Crystal; Symmetry; System; experiment; Theory; Remark; Result
Zr2N2S; P-3m1; -2.4% uniaxial strain along [0001]; Zr2N2S (P63/mmc): optical gap 2.9 eV (film, nanostructure, 99 nm, ellipsometry); M06-2X; -; calculated E_g 4.0 eV
C3Nb2W2; R3m, #160; -; -; r2SCAN; -; "crystal density 11.86 g/cc; mean distance to the closest neighbouring atom 2.166 Å; unit cell dimension a 3.078 Å; c lattice constant 30.18 Å; mean radius of the first coordination shell around the tungsten site 2.166 Å"
CaAuCuSi2; I-4m2; -; -; r2SCAN; -; (ρλ)_c 12.40 10⁻¹⁶ Ω m²
metacinnabar (HgS); -; +2% biaxial strain parallel to (001); -; LDA+SOC; -; lowest q = 0 optical phonon frequency ν_opt (minus sign if imaginary) 166.2 cm^-1
BaK2MgP2; P-4m2, #115; -; -; TASK; -; electron band mass 0.30 m0
CoCrFeSi; F-43m, #216; -; -; r2SCAN; -; "crystal density 7.497 g/cc; mean distance to the closest neighbouring atom 2.411 Å; unit cell dimension a 5.568 Å; average distance from the Si site to its 8 nearest neighbors 2.411 Å"
YGa3Al2; P-3m1; -; -; MS2; -; formation energy -0.4 eV atom⁻¹
INaO3; Pmn21, #31; -; -; PBEsol; -; median photon energy hν for optical transitions 5.808 eV
Ag5Al; P4/mmm, #123; -; -; PBEsol; -; lowest q = 0 optical phonon frequency ν_opt (minus sign if imaginary) 58.03 cm^-1
Au3NbV2; P4/mmm, #123; -; -; PBEsol; -; calculated E_g 0.0 eV
Pt4Ti3; I4/mmm, #139; uniaxial strain ∥ [100]: +1.6%; -; HSE06; -; "mean density of states in a window of roughly ±0.2 eV centred on E_F 0.492 states/eV per atom; E_strain 1.495 meV per atom; tension-positive uniaxial stress 1.835 GPa"
MoNi6Zn; P4/mmm, #123; -; -; HSE06; doubtful: the average over energy may be far from the value at the Fermi level itself, and can even change the other way; mean density of states in a window of roughly ±0.2 eV centred on E_F 0.229 states/eV per atom
B3N6NaSr4; Im-3m, #229; -; volume 15.48 Å³/atom (diffraction); rVV10; -; cell volume per atom 16 Å³ per atom
MgAu2S4; I41/a; -; -; HSE06; -; calculated E_g 1.5 eV
F4Fr2Zn; I4/mmm, #139; -; -; r2SCAN+D4+SOC; -; calculated direct gap E_g,dir 5.680 eV
AlNi; P3m1, #156; -; AlNi (CsCl structure, Pm-3m): band gap 0 eV (metallic, no gap); WC; -; calculated E_g 0.0 eV
HfS; I41md, #109; -; -; PET-OMat-S (machine-learned potential); without LO-TO splitting; highest Γ-point phonon frequency 346 cm^-1
Al2BaO4; C2, #5; -; Al2BaO4 (P63): refractive index 1.683 (at 589 nm); PBEsol; -; "average high-frequency dielectric constant 3.073; direction-averaged n(0) 1.753"
Ag2BC2; I4/mmm, #139; -; -; HSE12; -; lowest q = 0 optical phonon frequency ν_opt (minus sign if imaginary) 49.79 cm^-1
AsSbSeTe2; C2/m; -; -; HSE06+D3(BJ); -; formation energy -0.1 eV atom⁻¹
CGe4Sn3; P3m1, #156; P = 1.5 GPa; -; r2SCAN+D3(BJ); -; mean density of states in a window of roughly ±0.2 eV centred on E_F 0.128 states/eV per atom
Ge2Sn5Si; Cmm2; -; -; r2SCAN; -; formation energy 0.2 eV atom⁻¹
BMn2; I4/mcm, #140; -1% biaxial strain parallel to (100); unstrained BMn2 (phase not stated): band gap 0 eV (a metal, no gap); HSE06; -; calculated E_g 0.0 eV
Ba2CuIr; R3m, #160; -; -; HSE06; doubtful; mean Fermi velocity ⟨v_F⟩ 3.162 10⁵ m/s
C2N3Ti2W3; P-6m2, #187; -; -; MACE-MPA-0 (machine-learned potential); -; compression modulus 308 GPa
Ga2IrSc; Cmcm, #63; P = 3 GPa; -; PET-OMat-S (machine-learned potential); -; cell volume per atom 17 Å³ per atom
Ag2NbTa3W2; Pmm2, #25; -; -; PBEsol; -; "lowest q = 0 optical phonon frequency ν_opt (minus sign if imaginary) 57.96 cm^-1; electron-phonon coupling strength λ 0.677; electron MFP at 300 K 3.522 nm"
Ag5In; R32; -; -; PET-MAD-S 1.6 (machine-learned potential); -; "modulus of rigidity (Hill average) 27.08 GPa; aggregate Young's modulus Y (VRH) 72.82 GPa; stiffness matrix element C11 119.3 GPa; stiffness matrix element C12 69.34 GPa; stiffness matrix element C13 49.90 GPa; stiffness matrix element C33 126.3 GPa"
Ag4S3SeSn2Te2; P1, #1; -; -; r2SCAN; -; "hole effective mass (harmonic mean over directions) 0.210 m0; ω_max(Γ) of the simulation cell 345.6 cm^-1; mixing energy relative to Ag2SnSe2Te and Ag2SnS2Te in the Cmc21 structure -0.118 meV per atom"
AlVO4; Fd-3m; -; -; GW (G0W0@r2SCAN); -; calculated E_g 5.1 eV
Al2BrITe2; Cm, #8; -; -; rVV10; -; cell volume per atom 35 Å³ per atom
AlAs5Ga2In2; R3m, #160; -; -; PET-OMat-S (machine-learned potential); -; "modulus of rigidity (Hill average) 30.78 GPa; aggregate Young's modulus Y (VRH) 77.78 GPa; stiffness matrix element C11 99.66 GPa; stiffness matrix element C12 33.94 GPa; stiffness matrix element C13 28.70 GPa; stiffness matrix element C33 111.3 GPa"